{"compound": "Ba2CaB2O6", "space_group": "C2/m", "system": "-3% biaxial strain in the (001) plane", "method": "DFT-PBEsol", "lattice parameter along the a axis [Å]": 9.366, "b-axis lattice constant [Å]": 5.261, "c [Å]": 6.683, "ρ_calc [g/cm3]": 4.901, "⟨dNN⟩ [Å]": 1.702, "shortest bond length from O to its first coordination sphere [Å]": 1.379, "experiment": "Ba2CaB2O6 (C2/m): a = 9.636, b = 5.432, c = 6.635 Å (crystal structure determination by diffraction, on the paper's own axes)"}
{"compound": "PdNiGe2", "space_group": "Pmn21", "method": "DFT-PBEsol", "lattice parameter along the a axis [Å]": 3.510, "b-axis lattice constant [Å]": 5.539, "c [Å]": 5.987, "ρ_calc [g/cm3]": 8.854, "⟨dNN⟩ [Å]": 2.406, "shortest bond length from Ni to its first coordination sphere [Å]": 2.414}
{"compound": "Bi4SeTe5", "system": "free-standing 2D crystal, uniaxial ε = +2% along the shortest lattice translation", "method": "DFT-PBE", "lattice parameter along the a axis [Å]": 4.466, "b-axis lattice constant [Å]": 7.546, "⟨dNN⟩ [Å]": 3.055, "out-of-plane distance between the outermost atoms [Å]": 7.582, "shortest bond length from Se to its first coordination sphere [Å]": 2.864, "longest Se bond length in the first coordination shell [Å]": 2.931}
{"compound": "TaW3Se4Te4", "space_group": "P3m1", "method": "r2SCAN+rVV10", "lattice parameter along the a axis [Å]": 3.455, "c [Å]": 27.27, "ρ_calc [g/cm3]": 9.181, "⟨dNN⟩ [Å]": 2.616}
{"compound": "InGaO3", "space_group": "Cm", "system": "-3.6% strain applied along the [010] axis", "method": "DFT-PBE", "lattice parameter along the a axis [Å]": 13.09, "b-axis lattice constant [Å]": 3.154, "c [Å]": 6.126, "ρ_calc [g/cm3]": 6.209, "⟨dNN⟩ [Å]": 1.967, "shortest bond length from O to its first coordination sphere [Å]": 1.900}
{"compound": "HfZr3O8", "space_group": "P-4m2", "method": "DFT-PBE", "lattice parameter along the a axis [Å]": 3.616, "c [Å]": 10.54, "ρ_calc [g/cm3]": 6.985, "⟨dNN⟩ [Å]": 2.076, "shortest bond length from O to its first coordination sphere [Å]": 2.073, "longest O bond length in the first coordination shell [Å]": 2.079}
{"compound": "Ge2Sb2SeTe4", "space_group": "Cm", "system": "+0.8% biaxial strain in the (001) plane", "method": "DFT-PBEsol", "lattice parameter along the a axis [Å]": 13.25, "b-axis lattice constant [Å]": 5.985, "c [Å]": 9.347, "ρ_calc [g/cm3]": 6.167, "⟨dNN⟩ [Å]": 2.796, "shortest bond length from Sb to its first coordination sphere [Å]": 2.913}
{"compound": "HfTiCu2Ge2", "space_group": "I4mm", "method": "DFT-PBEsol", "lattice parameter along the a axis [Å]": 3.683, "c [Å]": 13.23, "ρ_calc [g/cm3]": 9.232, "⟨dNN⟩ [Å]": 2.555}